Calculations on a neutral O vacancy (next to 2 Ge and 1 Sn) in SnGeO4 in Pnc2 (24-atom cell, from the pure elements) with GGA-PBE yield a defect formation energy of 3.7 eV. Calculations on a neutral La-site vacancy (site 3 of 3) in rhombohedral YLa5O9 in R3 (30 atoms/cell) with GGA-PBE yield a total magnetization of the cell of 3 Bohr magnetons and a maximum site-projected spin moment of 0.306 Bohr magnetons. With rev-vdW-DF2, we obtain for a Sb dopant on a Se site (next to 3 Mo) in hexagonal MoNbSe4 in P-6m2 (25% Sb substitution) an a of 3.400 Å, a mean dopant–neighbour distance over the 3 closest atoms of 2.827 Å and a per-atom volume change ΔV/V0 of 1.609 %. With GGA-PBEsol, we obtain for hexagonal LuMg(11-20) surface in P-6m2 (d_slab = 6.5 Å) a nearest-neighbor distance averaged over all atoms of 3.194 Å, a z_max − z_min of the slab's atomic positions of 4.962 Å and a shortest nearest-neighbor distance of 3.167 Å. Calculations on monoclinic MoW3S2Te6 in Pm with r²SCAN+D3(BJ) yield a D(E) averaged from about 0.4 eV below to about 0.4 eV above EF of 0.248 states/eV per atom. With PBE+D3(BJ), we obtain for beta-silicon nitride (remark: doubtful: it includes the strain energy of another functional's geometry) a formation energy of -1.2 eV per atom. Experimentally, it has a formation enthalpy of -828 kJ/mol (powder, 298.15 K, fluorine combustion calorimetry). Calculations on In4AlGa3P6As2 in Pm with GGA-PBE yield a formation energy of -0.3 eV per atom. With PET-OMat-S (machine-learned potential), we obtain for a neutral Cd-site vacancy in cubic Cd3Ca in Pm-3m (32-site supercell, μ_Cd at the Cd-rich limit) a defect formation energy of 0.6 eV. With PBE+D3(BJ), we obtain for a neutral Te-site vacancy (site 2 of 3) in monoclinic ZrHf3Se5Te3 in Pm (24 atoms/cell) a mean radial shift ⟨Δr⟩ of the defect's first neighbours (negative if inward) of 0.029 Å and a largest displacement magnitude among host-lattice atoms of 0.050 Å. With GGA-PBE, we obtain for the (010) surface of Cd3SeTe2 in Imm2 (13.8 Å film) a nearest-neighbor distance averaged over all atoms of 2.722 Å, a z_max − z_min of the slab's atomic positions of 11.85 Å and a shortest nearest-neighbor distance of 2.632 Å. Calculations on TiGeO4 in Cmmm with revPBE (remark: doubtful: it includes the strain energy of another functional's geometry) yield a formation energy of -2.1 eV per atom. With DFT-LDA, we obtain for monoclinic ordered Ta0.25Nb0.75P in C2 (remark: doubtful: it includes the strain energy of another functional's geometry) a formation energy of -1.1 eV per atom. With r2SCAN meta-GGA, we obtain for a Zr dopant on a Sc site in C14 Os2Sc (8.33% Zr substitution) an a of 5.175 Å, a lattice parameter c of 8.572 Å, a mean dopant–neighbour distance over the 16 closest atoms of 3.083 Å and a per-atom volume change ΔV/V0 of 0.112 %. Calculations on hexagonal close-packed rhodium with GGA-PBE yield a mean atomic volume of 14 Å^3/atom. As measured, Rh (Fm-3m) has a volume of 13.75 Å³/atom (diffraction). Calculations on the (111) surface of δ′-LiAl3 in Pm-3m (4.6 Å film) with MACE-MPA-0 (machine-learned potential) yield a γ_surf of 0.6 J m⁻². With DFT-LDA, we obtain for a neutral Al-on-Ga antisite in cubic ordered Al0.75Ga0.25N in Pm-3m (pure-element reservoirs, 32-atom supercell) (remark: doubtful: it includes the strain energy of another functional's geometry) a defect formation energy of -2.7 eV. With LAK, we obtain for monoclinic ZrAl3 (zirconium trialuminide) in C2/m a D(E) averaged from about 0.4 eV below to about 0.4 eV above EF of 0.236 states/eV per atom. With vdW-DF-cx, we obtain for B1 tantalum carbide(110) surface (d_slab = 6.3 Å) (remark: doubtful: it includes the strain energy of another functional's geometry) a γ_surf of 3.9 J m⁻². Experimentally, TaC (phase not stated) has a mean surface energy of 1.29 J/m² (1373 K). Calculations on rhombohedral AlGaIn3P5(11-20) surface in R3m (d_slab = 8.1 Å) with r2SCAN meta-GGA yield a nearest-neighbor distance averaged over all atoms of 2.412 Å, a z_max − z_min of the slab's atomic positions of 6.829 Å and a shortest nearest-neighbor distance of 2.319 Å. With GGA-PBE, we obtain for a neutral Sb vacancy (next to 4 In) in In4BAs2Sb3 in Cm (30-atom cell, from the pure elements) (remark: doubtful: it includes the strain energy of another functional's geometry) a defect formation energy of 0.5 eV. With PBE+D3(BJ), we obtain for a freestanding sheet of rhombohedral GaInSSe in R3m (1 monolayer) an electron affinity χ of 4.5 eV. Calculations on a sheet of Mo4Te7Se with GGA-PBE (remark: doubtful: the cell and its end members may not have kept one structure) yield an alloy formation energy referenced to the corresponding MoSe2 and MoTe2 sheets of 4.590 meV atom⁻¹. With HSE06@PBE, we obtain for a freestanding sheet of skippenite (Bi2Se2Te) in R-3m (3 ML) a VBM depth below vacuum of 5.7 eV. With PBE+D3(BJ), we obtain for neutral interstitial Ti in 1T-titanium disulfide in P-3m1 ((0001) biaxial strain ε = +3%, 27-atom cell, S-rich limit) a defect formation energy of 1.1 eV. With MACE-MPA-0 (machine-learned potential), we obtain for orthorhombic GeO2 (germanium dioxide) in C2221 a mean atomic volume of 17 Å^3/atom. Experiment gives GeO2 (P42/mnm) a volume of 9.26 Å³/atom (diffraction). With rSCAN, we obtain for rhombohedral ordered MgS0.6Se0.4(11-20) surface in R3m (d_slab = 6.2 Å) a VBM depth below vacuum of 6.3 eV. With r2SCAN meta-GGA, we obtain for the (010) surface of ZrTi2N3 in Immm (4.4 Å film) a vacuum work function of 2.5 eV. Calculations on rhombohedral Sn2K2O3 in R-3m with SCAN yield a calculated energy band gap of 1.3 eV. With r2SCAN meta-GGA, we obtain for double perovskite cesium sodium indium chloride(110) surface (d_slab = 14.8 Å) a nearest-neighbor distance averaged over all atoms of 2.757 Å, a z_max − z_min of the slab's atomic positions of 14.61 Å and a shortest nearest-neighbor distance of 2.434 Å. Calculations on beta-tin nitride(0001) surface (d_slab = 3.5 Å) with PBE+D3 (remark: doubtful: it includes the strain energy of another functional's geometry) yield a γ_surf of 0.9 J m⁻². With HSE06@PBE, we obtain for 2H-molybdenum ditelluride in P63/mmc a calculated energy band gap of 1.1 eV. Experimentally, it has a band gap of 1.0 eV (single crystal, resistivity versus temperature). Calculations on tetragonal GaRu3(100) surface in I4/mmm (d_slab = 7.4 Å) with DFT-LDA yield a D(E) averaged from about 0.2 eV below to about 0.2 eV above EF of 1.437 states/eV per atom.